Within HSE06, SrHfCu4Al2 (P-6m2) (on the lattice of CaHfCu4Al2) is found to have a calculated band gap of 0.00 eV.

Hf5Ta3V4 (I4mm) was studied in HSEsol, where its calculated band gap equals 0.00 eV.

Within HSE06, SrTe (P63/mmc) (at 6 GPa) is found to have a calculated band gap of 2.28 eV. As measured, SrTe (Fm-3m) at ambient pressure has a smallest direct gap of 3.6 eV (optical spectroscopy).

Ti2TaVGe2 (P-4m2) (with the lattice vectors of Ti2ZrVGe2) was studied in r2SCAN, where its calculated band gap equals 0.00 eV.

CsTiO6Br (P312) was studied in HSE06, where its calculated band gap equals 2.80 eV.

In3Ga3SSe5 (Cm) was studied in r2SCAN, where its calculated band gap equals 1.15 eV.

Within r2SCAN+SOC, Ir6Zn3ZrAl2 (Immm) (+0.75% biaxial strain in the (100) plane) is found to have a calculated band gap of 0.00 eV.

Within HSE06, ordered GaAs0.5Sb0.5 (P4/nmm) is found to have a calculated band gap of 0.00 eV. When GaAs0.5Sb0.5 (alloy, F-43m) is measured, the band gap is 0.81 eV.

Au2Cu2TiS4 (I-42m) (with the lattice vectors of Ag2Cu2TiS4) was studied in HISS, where its calculated band gap equals 2.22 eV.

RbAu2PSe4 (I222) was studied in PBEsol, where its calculated band gap equals 0.78 eV.

ZrSe2Br2 (C2/m) was studied in GW (G₀W₀@PBEsol), where its calculated band gap equals 2.32 eV.

Ag2CdSnSe4 (I-42m) ((110) biaxial strain, ε = +4.5%) was studied in HSE06, where its calculated band gap equals 0.58 eV.

Within HSE06@PBE, NaNCO (R3m) is found to have a calculated band gap of 5.95 eV.

ordered NaBa0.5Sr0.5Sb (P-4m2) was studied in HSE06, where its calculated band gap equals 1.79 eV.

TiMoCu (P4/nmm) ((100) biaxial strain, ε = +1.5%) was studied in HSE06, where its calculated band gap equals 0.00 eV.

Within LC-ωPBE, RhAlBr6 (C2) is found to have a calculated band gap of 8.21 eV.

Within WC, ordered In0.5Al0.5N (P3m1) (ε = +1.5% along [0001], all other strain components zero) is found to have a calculated band gap of 0.81 eV. In the lab, In0.5Al0.5N (alloy, wurtzite, P63mc) shows an optical gap of 2.56 eV (film, sputtered on sapphire, degenerate n-type 10^20-10^21 cm-3, Burstein-Moss shifted).

NiAg3In2 (Pm) (on the lattice of AuAg3In2) was studied in PBEsol, where its calculated band gap equals 0.00 eV.

LaNiAs (I41md) (with the lattice vectors of LaPtAs) was studied in PBEsol+DMFT, where its calculated band gap equals 0.00 eV.

NiAs-type BaO ((10-10) biaxial strain, ε = -2%) was studied in B3PW91, where its calculated band gap equals 4.16 eV. As measured, unstrained BaO (phase not stated) has a band gap of 3.98 eV (2 K, direct, at X).

CsH2I (Pmmn) ((001) biaxial strain, ε = +1.6%) was studied in HISS, where its calculated band gap equals 5.83 eV.

WZrS2Se2 (P3m1) was studied in LDA, where its calculated band gap equals 0.00 eV.

Ti3Al (Pm-3m) (with the lattice vectors of Ti3In) was studied in HSE06, where its calculated band gap equals 0.00 eV. Measurements on unstrained Ti3Al (P63/mmc) find a band gap of 0 eV (metallic, no gap).

In2Ga2BAs5 (I-4m2) (ε_[110] = +1.5%, uniaxial) was studied in HISS, where its calculated band gap equals 0.91 eV.